Simulation summary

Crystal	Symmetry	Case	Functional	Remark	Result	experimental value
Mn5Ga2Ge	I-4m2	-2% (001) biaxial strain	GGA-PBEsol	not the ground state	lattice strain Δd/d_0 of the (001) planes 2.707 %	-
C2H7N3O2	P-1	under 4 GPa pressure	rVV10	-	cell volume per atom 7.0 Å^3/atom	C2H7N3O2 (P-1) at ambient pressure: volume 7.98 Å³/atom (293 K, diffraction)